Calculated properties

AgCa₂O₆I (R3, #146), ε_[1-100] = +1.5%, uniaxial by GGA-PBEsol -> cell volume per atom 14.4 Å³ per atom
CaB₂C₂ (I4/mcm, #140) by r2SCAN meta-GGA -> Hill-averaged shear modulus GH 102.7 GPa, Young's modulus (Voigt–Reuss–Hill average) 248.2 GPa, second-order elastic constant C11 439.6 GPa, second-order elastic constant C12 227.0 GPa, second-order elastic constant C13 17.44 GPa
Hg₂Cd₃MgSe₆ (P3m1, #156) by r2SCAN meta-GGA -> direction-averaged hole mass mh (harmonic mean) 0.161 m_0
Ba3Y (Fm-3m) by MS2 -> ΔEf 0.22 eV/atom
AlB₄N₃P₂ (R3m, #160), under biaxial strain of -1% in the (0001) plane by r2SCAN meta-GGA -> lowest ω_opt(Γ) (< 0 if imaginary) 162.5 cm-1
AgGa3As2Te2 (P-4m2) by r2SCAN meta-GGA (remark: doubtful: the gap is so narrow that the bands may be inverted) -> direction-averaged hole mass mh (harmonic mean) 0.094 m_0
Nb₂TiYGe₂ (P4mm, #99), in the unit cell of YScNb₂Ge₂ by SCAN -> calculated band gap 0.00 eV
Rb₂HOBr (P2₁/m, #11), ε_[001] = +0.5%, uniaxial by GGA-PBEsol -> lowest ω_opt(Γ) (< 0 if imaginary) 33.10 cm-1, orientationally averaged electronic relative permittivity εr,∞ 2.607, mean long-wavelength refractive index 1.615
BrCl (bromine chloride) (Cmcm, #63), under biaxial strain of -1% in the (100) plane by PBEsol+D4 (remark: doubtful: it relaxed to a cell whose proportions differ from the given one's by over 8%) -> strain energy 0.621 meV atom⁻¹, ⟨σ∥⟩ (tension positive) -0.355 GPa
MgRbTeI (P3m1, #156) by TPSS -> calculated minimum direct energy gap 2.793 eV
SnNa₂STe₂ (P3m1, #156) by r2SCAN meta-GGA -> ρ 4.503 g cm⁻³, ⟨dNN⟩ 2.956 Å, lattice parameter along the a axis 4.057 Å, c lattice constant 11.69 Å, average of the 6 shortest interatomic distances from the Na site 3.147 Å
AgScS₂ (P-42₁m, #113) by GGA-PBEsol -> incompressibility 80 GPa
CsLiMgS2 (C2/m) by evGW@r2SCAN -> calculated minimum direct energy gap 5.624 eV
rock-salt BaO (Fm-3m), -2.4% biaxial strain in the (001) plane by DSH -> calculated band gap 4.50 eV; vs experimental value: unstrained BaO (rocksalt, Fm-3m): band gap = 4.0 eV
body-centered cubic vanadium, input structure in space group R-3m by GGA-PBEsol -> cell volume per atom 13.0 Å³ per atom; vs experimental value: volume = 13.83 Å³/atom (diffraction)
AgCdPO₄ (I-4, #82) by GGA-PBEsol (remark: without LO-TO splitting) -> highest phonon wavenumber at q = 0 (without LO–TO splitting) 981 cm-1